First-principles data

Task: estimate the r²SCAN+rVV10 result for orthorhombic DyNiAl2 (#63).
Answer: shear modulus G 64 GPa and Young's modulus (Y) 159 GPa

Q: What does r²SCAN give for hexagonal MgO (#194)?
A: The shear modulus G is 128 GPa and the Young's modulus (Y) is 305 GPa.
In the lab, MgO (Fm-3m) shows a Young's modulus of 332 GPa (polycrystal). In the lab, MgO (cubic, Fm-3m) shows a shear modulus of 130.3 GPa.

Q: What does r²SCAN+rVV10 give for hexagonal GaAl2As3 (#186)?
A: The shear modulus G is 45 GPa and the Young's modulus (Y) is 113 GPa.

Task: estimate the r²SCAN+rVV10 result for SnO2 (Fd-3m).
Answer: shear modulus G 15 GPa and Young's modulus (Y) 43 GPa
Experimentally, SnO2 (P42/mnm) has a shear modulus of 98 GPa (polycrystal, ultrasonic) and a Young's modulus of 262 GPa (single crystal, Voigt-Reuss-Hill average of ultrasonic elastic constants).